crystal; space group; case; experimental value; method; volume [Å³ per atom]
Li₄Rh; I4/mmm; -; -; r2SCAN; 14
NH₄(Cl₂)₂Cl; I4̄2m; -; -; optB86b-vdW; 19
Ru₂Al₂Si; I4/mmm; -; -; r2SCAN; 13
CaPb₂Br₆; P6̄2m; -; -; r²SCAN+rVV10; 28
SrNiF6; R-3m; -; volume = 12.02 Å³/atom (diffraction); r2SCAN; 12
Ca₅MgTi₆O₁₈; Pmc2₁; -; -; r2SCAN; 11
Y2PdIn; Fm-3m; -; -; PBEsol; 23
AlSbO₄ (aluminium antimonate); Cmmm; -; -; r2SCAN; 10
HgMo3Te2Se4; P-6m2; -; -; r²SCAN+rVV10; 24
SbBr3; P63/mcm; -; SbBr3 (P212121): volume = 34.39 Å³/atom (diffraction); r²SCAN+rVV10; 35
Rb₂(IO₃)(NO₃); Pmn2₁; -; -; r²SCAN+rVV10; 17
Zr2MoRu; Fm-3m; -; -; LDA; 17
ordered MnI₁.₅Br₀.₅; P3m1; -; -; r²SCAN+rVV10; 32
La₂AlCl; R3̄m; -; -; r²SCAN+rVV10; 29
Na₅LaW₄O₁₆; I4₁/a; spin-unpolarized; Na5LaW4O16 (I41/a): volume = 15.02 Å³/atom (300 K, diffraction); r2SCAN; 15
AgAl2SbTe2; I-4m2; -; -; r²SCAN+rVV10; 30
Ti₃O₄F₂; P4/mmm; -; -; r²SCAN+rVV10; 10
Ba₄Sn₃; I4̄3d; -; -; r²SCAN+rVV10; 41
YP₈I₃; P1̄; -; -; r²SCAN+rVV10; 29
LiAl(CO3)2; R-3; -; -; r²SCAN+rVV10; 9
MgAuIn; P4₂/mmc; -; -; r2SCAN; 22
RaCaPb₂F₈; P4/mmm; -; -; r2SCAN; 17
K2NaPO4; I-4; -; -; r²SCAN+rVV10; 15
LiMgBN₂; I4̄m2; -; -; HSE06; 13
Ba₂Ti₂SiO₈; Pna2₁; -; -; r2SCAN; 16
Sc₂ON; Pmmn; -; -; r2SCAN; 11
BaW₃P₃; P6₃/m; -; -; r2SCAN; 22
CaZn₂N₂; P3̄m1; -; -; HSE06; 12
Li₂Mg₂Se₃; R3̄m; -; -; HSE06+D3; 18
SnS (stannous sulfide); Cmmm; -; SnS (Pnma): volume = 24.31 Å³/atom (diffraction); r²SCAN+rVV10; 24
LaRuPO; P4/nmm; -; -; r2SCAN; 17
Na2Hf2Sb2O; I4/mmm; -; -; r2SCAN; 23